Calculated properties

a learned potential, on a structure that the potential relaxed and DFT didn't gives FeSbTe (No. 14) a volume by a learned potential, on a structure that it relaxed and DFT didn't of 20.23 Å³ per atom, a formation energy by a learned potential, on a structure that it relaxed and DFT didn't of -0.164 eV per atom and an energy above rivals by a learned potential, on a structure that it relaxed and DFT didn't of -19 meV per atom.
a learned potential, on a structure that the potential relaxed and DFT didn't predicts that MgCO₂NH (No. 87) has a volume by a learned potential, on a structure that it relaxed and DFT didn't of 15.51 Å³ per atom, a formation energy by a learned potential, on a structure that it relaxed and DFT didn't of -1.425 eV per atom and an energy above rivals by a learned potential, on a structure that it relaxed and DFT didn't of 150 meV per atom.
a learned potential, on a structure that the potential relaxed and DFT didn't predicts that antimony tetroxide (SbO₂) (No. 187) has a volume by a learned potential, on a structure that it relaxed and DFT didn't of 15.87 Å³ per atom, a formation energy by a learned potential, on a structure that it relaxed and DFT didn't of -1.349 eV per atom and an energy above rivals by a learned potential, on a structure that it relaxed and DFT didn't of 250 meV per atom. When Sb2O4 (phase not stated) is measured, the formation enthalpy is -213 kcal/mol (298 K). When SbO2 (Pna21) is measured, the volume is 12.90 Å³/atom (diffraction).
a learned potential, on a structure that the potential relaxed and DFT didn't gives arsenic trioxide (As₂O₃) (No. 167) a volume by a learned potential, on a structure that it relaxed and DFT didn't of 17.12 Å³ per atom, a formation energy by a learned potential, on a structure that it relaxed and DFT didn't of -1.296 eV per atom and an energy above rivals by a learned potential, on a structure that it relaxed and DFT didn't of 85 meV per atom. In the lab, As2O3 (P21/c) shows a volume of 15.74 Å³/atom (diffraction). In the lab, As2O3 (phase not stated) shows a formation enthalpy of -154.67 kcal/mol.